When ordered Mg₀.₂Cd₀.₈Te (R3m, No. 160) is calculated with PET-MAD-S 1.6 (machine-learned potential), the incompressibility is 37 GPa.

Experiment gives unstrained InSe (layered bulk crystal, polytype not specified, R3m) a band gap of 1.35 eV (optical transmission). When gamma-InSe (R3m) (-3% uniaxial strain along [1-100], other dimensions held) is calculated with DD-RSH-CAM, the computed VBM–CBM gap is 1.7 eV.

When AlB₂N₃ (P3m1, No. 156) (+1% uniaxial strain along [11-20]) is calculated with M06-2X, the computed lowest direct bandgap is 8.773 eV.

We ran PET-OMAD-S (machine-learned potential) on GeSi₅ (P3m1, No. 156) (-2.25% biaxial strain in the (0001) plane) and found that its strain energy is 12.45 meV/atom and its mean biaxial stress (tension positive) is -4.461 GPa.